CrVO3 (space group R-3); r2SCAN+U+rVV10; net magnetic moment μ: 0.00 μB per atom
monoclinic As4 Ru3 Te2 (space group P21/c); r2SCAN+rVV10; theoretical density: 8.47 g/cc; E_compound − E_competing phases: 6 meV atom⁻¹; cohesive energy (E_coh): 4.62 eV atom⁻¹
orthorhombic Fe1 Li2 Te2 (space group Ibam); r2SCAN; E_form: -0.71 eV atom⁻¹
Y3ScO6 (space group R-3); r2SCAN+U; theoretical density: 4.80 g/cc
vulcanite (copper(II) telluride); PBEsol; mean atomic volume: 22.0 A^3/atom [lab value: volume = 21.37 Å³/atom (diffraction)]
trigonal Cl6 K1 Li1 Pb1 (space group P-31c); r2SCAN+rVV10; theoretical density: 3.08 g/cc; cohesive energy (E_coh): 3.01 eV atom⁻¹
ZrZn2 (space group P63/mmc); r2SCAN; mean atomic volume: 17.1 A^3/atom [lab value: ZrZn2 (Fd-3m): volume = 16.86 Å³/atom (diffraction)]
ZnMnO3 (space group Pnma); PBE; theoretical density: 5.92 g/cc; E_compound − E_competing phases: 96 meV atom⁻¹; cohesive energy (E_coh): 4.37 eV atom⁻¹
CsLiNb2O6 (space group P-3); r2SCAN; net magnetic moment μ: 0.00 μB per atom
Fe3NiP2 (space group Pmn21); PBE; mean atomic volume: 11.0 A^3/atom
orthorhombic Ag2 As1 Cu1 S4 (space group Pmn21); HSE06; theoretical Eg (direct): 1.21 eV
tetragonal Cr1 O5 V1 (space group P4/n); r2SCAN+U; E_form: -2.01 eV atom⁻¹
cubic Al1 Fe1 Rh2 (space group Fm-3m); r2SCAN; maximum magnetic moment on an individual atom: 3.44 μB; spontaneous magnetization: 0.99 T; abs((N_↑ − N_↓)/(N_↑ + N_↓)) at EF: 77 %; energy by which FM order is favored over the best competing order: 39 meV per magnetic atom
tetragonal Be1 Eu1 F4 (space group I41/a); HSE06; HSE06 band gap: 3.88 eV
seifertite (silicon dioxide) (space group Pbcn); r2SCAN0; net magnetic moment μ: 0.00 μB per atom
orthorhombic Hf1 Si1 W1 (space group Pnma); r2SCAN; E_form: -0.65 eV atom⁻¹
UGa2 (space group P6/mmm); r2SCAN; net magnetic moment μ: 0.00 μB per atom [lab value: saturation moment per atom = 0.903 μB (AlB2 type, magnetization)]
rhombohedral Eu1 K1 O2 (space group R-3m); PBEsol; Hubbard-I f-to-conduction-band excitation energy: 7.5 eV
tetragonal Hg4 Ni1 Pt1 (space group P4/mmm); r2SCAN; mean atomic volume: 21.0 A^3/atom
rhombohedral B2 Ba1 O6 Pb1 (space group R-3); r2SCAN+rVV10; net magnetic moment μ: 0.00 μB per atom
cubic Os1 Si1 Ti2 (space group F-43m); PBE; theoretical density: 8.99 g/cc; E_compound − E_competing phases: 255 meV atom⁻¹; cohesive energy (E_coh): 6.38 eV atom⁻¹; total DOS at the Fermi energy: 0.57 per eV per atom
LiAc2TaO6 (space group P21/m); r2SCAN; E_form: -3.31 eV atom⁻¹
tetragonal Al1 C1 Fe1 Ti1 (space group P4/nmm); r2SCAN; theoretical density: 5.05 g/cc; E_compound − E_competing phases: 96 meV atom⁻¹; cohesive energy (E_coh): 5.65 eV atom⁻¹; total DOS at the Fermi energy: 0.38 per eV per atom
monoclinic Ba1 I7 La1 Sr1 (space group C2/m); r2SCAN+rVV10; mean atomic volume: 73.2 A^3/atom
monoclinic H1 K1 O6 Os2 (space group Cc); r2SCAN+rVV10; E_form: -1.28 eV atom⁻¹
trigonal Al1 F6 Li1 V1 (space group P-31c); r2SCAN+U; E_compound − E_competing phases: 37 meV atom⁻¹
rhombohedral La1 O2 Tl1 (space group R-3m); r2SCAN+rVV10; theoretical density: 8.20 g/cc; E_compound − E_competing phases: 114 meV atom⁻¹; cohesive energy (E_coh): 5.53 eV atom⁻¹
cubic Co5 Lu1 (space group F-43m); r2SCAN; E_form: -0.04 eV atom⁻¹
Ba2PbO4 (space group P42/ncm); HSE06; theoretical Eg (direct): 2.49 eV; theoretical band gap including spin-orbit coupling: 2.46 eV [lab value: Ba2PbO4 (tetragonal, I4/mmm): band gap = 1.7 eV (powder)]
orthorhombic Mo1 Pt3 (space group Pmmn); r2SCAN; E_form: -0.30 eV atom⁻¹
triclinic C6H4O4S2 (space group P1); r2SCAN+D4; mean atomic volume: 13.1 A^3/atom
Mn2Pd3Ag15 (space group R-3m); r2SCAN; net magnetic moment μ: 0.00 μB per atom